Computed values

Ge₃S₂Se (C2/c) / r2SCAN meta-GGA (remark: without LO-TO splitting) / highest phonon wavenumber at q = 0 (without LO–TO splitting): 218 cm-1
Pd₂B (Pnnm), +2% uniaxial strain parallel to [001] / HSEsol / theoretical bandgap: 0.00 eV
LiBiW₂O₈ (I-4) / DFT (PBEsol) / electron band mass: 1.29 m_e
HgAs₂ (Pna2₁) / DFT (PBEsol) / hole effective mass m_h* harmonically averaged over directions: 0.475 m_e / G_VRH: 20.44 GPa / polycrystalline Young's modulus (Hill): 53.83 GPa / maximum phonon frequency at Γ (simulation cell): 256.7 cm-1 / ν_VRH: 0.317 / longitudinal sound speed in the polycrystalline material: 3.256 km s⁻¹
AgCNS (Pnnm), biaxially strained by -0.75% in the (001) plane / HSE06 hybrid DFT / theoretical bandgap: 3.43 eV; vs observed: AgCNS (C2/c): band gap 3.4 eV (powder, nanostructure, diffuse reflectance)
Fe3Al (Fm-3m) / DFT (PBEsol) / lowest optical phonon frequency at Γ (imaginary shown as negative): 216.5 cm-1
Cd₂Hg₄Se₅S (Cm) / HSEsol / theoretical bandgap: 0.40 eV
Na₃WO₃F₃ (R3), -1.2% uniaxial strain parallel to [0001] / DFT (PBEsol) (remark: without LO-TO splitting) / highest phonon wavenumber at q = 0 (without LO–TO splitting): 914 cm-1
ZrPbO₄ (I-4m2) / r2SCAN meta-GGA (remark: doubtful) / c-axis component of the lattice thermal conductivity tensor at room temperature: 3.512 W/m-K
sodium hexafluoroantimonate(V) (R-3) / DFT (PBEsol) / electron band mass: 0.95 m_e
Mn₂Fe₂Ni (I4mm), +0.5% uniaxial strain parallel to [001] / DFT (PBEsol) (remark: doubtful; without LO-TO splitting) / highest phonon wavenumber at q = 0 (without LO–TO splitting): 310 cm-1
Ti₂RhPtGa₂ (P-6m2) / DFT (PBEsol) / electronic DOS in a window of about ±0.2 eV centered on the Fermi energy: 0.576 states/eV per atom
MnPdNi₄ (F-43m) / r2SCAN meta-GGA (remark: doubtful) / lowest optical phonon frequency at Γ (imaginary shown as negative): 58.95 cm-1
Zn5Sn3Se8 (R-3m) / HSE06 hybrid DFT / volume per atom: 21.9 Å³ per atom
TaPt (P4/nmm), biaxially strained by +1.5% in the (100) plane / optB88-vdW / volume per atom: 17.1 Å³ per atom
RuAl₂ (I4/mmm), -0.75% uniaxial strain parallel to [110] / DFT (PBEsol) / strain-induced change in total energy: 0.744 meV atom⁻¹ / uniaxial tensile stress (negative in compression): -2.334 GPa